Calculated properties

* chalcopyrite ZnGeAs$_{2}$: SCAN bulk modulus 70 GPa
* β-AgI (P63mc): revPBE bulk modulus 21 GPa [experimental value: bulk modulus 24 GPa (β)]
* WB$_{4}$ (P6$_{3}$/mmc, #194): vdW-DF-cx bulk modulus 299 GPa [experimental value: WB4 (hexagonal hP10, P63/mmc): bulk modulus 262.5 GPa (single crystal, 295 K, single-crystal X-ray diffraction under pressure to 54 GPa)]
* rock-salt NaF: MS2 bulk modulus 51 GPa [experimental value: bulk modulus 48 GPa (rocksalt, adiabatic)]
* Ca$_{2}$N (R-3m, #166): AM05 bulk modulus 36 GPa [experimental value: bulk modulus 48.9 GPa (powder, synchrotron XRD in a diamond anvil cell without pressure medium)]
* AlTi$_{3}$C$_{2}$ MAX phase: PBE+D3 bulk modulus 171 GPa [experimental value: bulk modulus 165 GPa (sound velocities)]
* permingeatite (Cu$_{3}$SbSe$_{4}$): r²SCAN bulk modulus 66 GPa
* CrAs (Pnma, #62): optB86b-vdW bulk modulus 95 GPa
* alpha-MoSi$_{2}$ (I4/mmm, #139): optB86b-vdW bulk modulus 207 GPa [experimental value: bulk modulus 210 GPa]
* rutile MgF2 (P42/mnm): rVV10 bulk modulus 99 GPa [experimental value: bulk modulus 99.1 GPa]
* Al$_{2}$Mn$_{3}$Si$_{3}$O$_{12}$ (Ia-3d, #230): HSEsol bulk modulus 185 GPa [experimental value: bulk modulus 171.8 GPa (garnet, 298 K, adiabatic, Hill average from single-crystal constants, resonance)]
* PbAlO$_{4}$B (Pnma, #62): rev-vdW-DF2, Reuss's bound, as under hydrostatic pressure bulk modulus 73 GPa